Simulation summary

Compound, Symmetry, System, Functional, Volume [Å³/atom], experiment
simple cubic Bi, -, -, r2SCAN+rVV10, 33.8, Bi (R-3m): volume = 35.39 Å³/atom (diffraction)
PdNiGeSi, No. 6, uniaxial strain ∥ [100]: -3%, r²SCAN, 13.9, -
chalcopyrite CuGaSe2, -, uniaxial strain ∥ [001]: +1%, PBEsol, 21.5, "unstrained CuGaSe2 (I-42d): volume = 21.76 Å³/atom (293 K, diffraction)"
MoGeSi, No. 107, uniaxial strain ∥ [001]: +1.5%, PBE, 14.7, -
hexagonal close-packed Sr, -, -, WC, 47.9, Sr (Fm-3m): volume = 56.32 Å³/atom (diffraction)
CdTe, -, uniaxial strain ∥ [111]: +0.5%, PBE+D3(BJ), 35.1, unstrained CdTe (F-43m): volume = 34.01 Å³/atom (diffraction)
ScInP2, No. 123, -, PBEsol, 19.6, -
cadmoselite (CdSe), -, -, PET-OMAD-S+D3(BJ) (machine-learned potential), 27.3, volume = 28.05 Å³/atom (diffraction)
MgTi4O8, No. 166, "(0001) biaxial strain, ε = +1.5%", MACE-MPA-0 (machine-learned potential), 11.8, -
YSc2N3, P-3m1, +1.6% uniaxial strain along [1-100], PET-OMAD-S+D3(BJ) (machine-learned potential), 12.0, -
Nb3Mo3PtAl, R3, -1% uniaxial strain along [0001], PBE, 16.4, -
LaNiBN, No. 129, "(110) biaxial strain, ε = +1.6%", PBEsol, 12.9, unstrained LaNiBN (P4/nmm): volume = 13.29 Å³/atom (diffraction)
TiCr4Re24, I-43m, -, PBE, 15.2, -
AlB2N3, No. 12, under 2 GPa, rev-vdW-DF2, 9.9, -
cubic CaTiO3, Pm-3m, at 4 GPa, PBEsol, 11.1, CaTiO3 (Pnma) at ambient pressure: volume = 11.18 Å³/atom (diffraction)
Sn2CN4, No. 41, -, PBEsol, 18.8, -